In the lab, bulk CdS (sphalerite, F-43m) shows a band gap of 2.4 eV.
Q: What does HSE06 give for the (1 1 0) surface plane of zinc blende cadmium(II) sulfide (10.3 Å thick film)?
A: The calculated minimum vertical band gap is 2.645 eV.

Task: estimate the PBE result for the (0 1 0) surface plane of Na3Ag2F5 (sodium silver fluoride) (Immm, #71) (7.3 Å thick film).
Answer: calculated minimum vertical band gap 1.566 eV

Q: What does HSE06@PBE give for a nanosheet of ordered Sn0.75Ge0.25Se2 (P2/m, #10) (number of layers: 1)?
A: The calculated minimum vertical band gap is 1.195 eV.

Q: What does PBE0@PBE give for a nanosheet of PtZrS2Se2 (Pm, #6) (2 monolayers)?
A: The calculated minimum vertical band gap is 1.988 eV.

Task: estimate the HSE06 result for the (010) surface of Ca2Ge (Pnma) (9.6 Å film).
Answer: calculated minimum vertical band gap 0.403 eV

Q: What does PBEsol give for the (11-20) surface plane of CuPt-ordered InP0.5As0.5 (R3m, #160) (6.3 Å thick film)?
A: The calculated minimum vertical band gap is 0.785 eV.

Task: estimate the PBEsol result for the (11-20) surface plane of AlTlSSe (R3m, #160) (3.7 Å thick film).
Answer: calculated minimum vertical band gap 1.757 eV

In the lab, Bi2Se3 (R-3m) shows a band gap of 0.2 eV (trigonal layered, optical measurement).
Task: estimate the optB88-vdW result for rhombohedral Bi2Se3 (R-3m).
Answer: calculated minimum vertical band gap 0.151 eV

Experiment gives bulk CdSe (hexagonal, P63mc) a band gap of 1.7 eV.
Task: estimate the HSEsol result for the (10-10) surface plane of hexagonal cadmium(II) selenide (7.4 Å thick film).
Answer: calculated minimum vertical band gap 2.215 eV

Task: estimate the HSE03 result for the (1 1 0) surface plane of RbCsFCl (P4mm, #99) (6.3 Å thick film).
Answer: calculated minimum vertical band gap 5.540 eV

Task: estimate the HSE06@PBE result for ordered CdSe0.5Te0.5 (P3m1, #156).
Answer: calculated minimum vertical band gap 0.935 eV

Q: What does r2SCAN give for the (11-20) surface of YAlO3 (R-3c) (5.3 Å film)?
A: The calculated minimum vertical band gap is 4.646 eV.

In experiments on bulk TlInSe2 (TlSe type, I4/mcm), the smallest direct gap is 1.36 eV (single crystal, forbidden direct transition fit, optical absorption).
Q: What does HSE06@PBE give for the (1 0 1) surface plane of tetragonal thallium indium selenide (5.2 Å thick film)?
A: The calculated minimum vertical band gap is 2.234 eV.

In experiments on bulk AlP (F-43m), the smallest direct gap is 3.6 eV (298 K, at zone centre).
Q: What does RPBE+D3 give for the (110) surface of zinc-blende AlP (F-43m) (7.8 Å film)?
A: The calculated minimum vertical band gap is 1.857 eV.

Q: What does GLLB-SC give for ordered Si0.5Ge0.5 (Imm2, #44)?
A: The calculated minimum vertical band gap is 1.485 eV.

Q: What does HSE06 give for the (11-20) surface plane of InScO3 (indium scandium oxide) (R3c, #161) (10.9 Å thick film)?
A: The calculated minimum vertical band gap is 3.326 eV.